First-principles data

We ran GGA-PBEsol on the (101) face of Ba$_{2}$Mg in I4/mcm (11.2 Å thick) and found that its γ$_{surf}$ is 0.37 J/m2.
We ran GGA-PBE on a (100)-oriented film of Fe$_{2}$Ni$_{3}$ (~7 Å thick ({211} of the parent cubic lattice), outermost Ni replaced by Pt) and found that its nearest-neighbor distance averaged over all atoms is 2.474 Å, its geometric thickness (center to center of the outermost atoms) is 6.711 Å and its d$_{NN}$ between a substituted site and the rest of the film is 2.587 Å.
When the (11$\bar{2}$0) face of Al$_{2}$NP in P3m1 (8.7 Å thick) is calculated with PBE+D3(BJ) (remark: doubtful: it includes the strain energy of another functional's geometry), the γ$_{surf}$ is 0.62 J/m2.
When the (001) surface of beta-TaNO in P21/c (5.1 Å film) is calculated with HSE06@PBE, the ionisation energy is 7.62 eV.
We ran GW (G0W0 from PBE) on As-site P in löllingite (iron diarsenide) (doped with 25% phosphorus) and found that its calculated widest band gap in the vicinity of the Fermi level is 0.427 eV and its calculated HOMO-LUMO energy gap ΔE$_{HL}$ is 0.427 eV. Experimentally, undoped FeAs2 (marcasite, Pnnm) has a band gap of 0.2 eV (single crystal, electrical resistivity).
We ran GGA-PBE on Ga$_{4}$PN$_{2}$As in Pmm2 and found that its atomic volume is 16.5 Å³/atom.
When a neutral Hf monovacancy in HZO (HfZrO$_{4}$) in P$\bar{4}$m2 (24-atom simulation cell) is calculated with PW91, the total magnetization of the cell is 4 Bohr magnetons and the largest local magnetic moment (spin contribution) is 0.752 Bohr magnetons.
We ran DFT-LDA on Se substituting for I (3-fold site) in ZrTiN2I2 in Pmm2 (1 in 8) (remark: doubtful) and found that its total magnetization of the cell is 0.000 Bohr magnetons and its largest local magnetic moment (spin contribution) is 0.000 Bohr magnetons.
When a 2D form of r-boron nitride (1-layer) is calculated with r2SCAN+rVV10, the cleavage energy is 0.35 J/m2.
When zinc metastannate (ZnSnO$_{3}$) in C2/m is calculated with MACE-MPA-0 (machine-learned potential) (remark: without LO-TO splitting), the maximum zone-center phonon frequency (no LO-TO splitting) is 642 1/cm.
When a neutral N monovacancy (site 2 of 4) in WMoN$_{2}$ in P3m1 (32-atom supercell, elemental reference states) is calculated with GGA-PBEsol (remark: doubtful: it includes the strain energy of another functional's geometry), the formation energy E$_{f}$ is 2.25 eV.
When N-site P in Zr$_{2}$CN in R$\bar{3}$m (1/7 substitution) is calculated with GGA-PBEsol, the energy of substitution is 2.73 eV.
When a sheet of MoO3-II in P21/m (1 layer) is calculated with vdW-DF2, the conduction band minimum below the vacuum level is 7.05 eV. Experimentally, MoO3 (Pnma) has an electron affinity of 6.4 eV.
We ran PW91 on the (100) surface of Nb2GeSe in Imm2 (3.4 Å film) and found that its workfunction is 4.87 eV.
We ran GGA-PBEsol on the neutral Li self-interstitial in NaLiNb$_{2}$O$_{6}$ in R3 (40-atom simulation cell) (remark: doubtful) and found that its total magnetization of the cell is 0.013 Bohr magnetons and its largest local magnetic moment (spin contribution) is 0.002 Bohr magnetons.
When the (110) surface of MgMnN2 in I-42d (9.6 Å film) is calculated with GGA-PBEsol (remark: doubtful), the workfunction is 4.03 eV.